{"formula": "K₂Al₂Sb₂O₇", "sg": "P3̄m1", "xc": "r2SCAN+rVV10", "atomic volume [Å³ per atom]": 16.8, "expt.": "volume 17.00 Å³/atom (293 K, diffraction)"}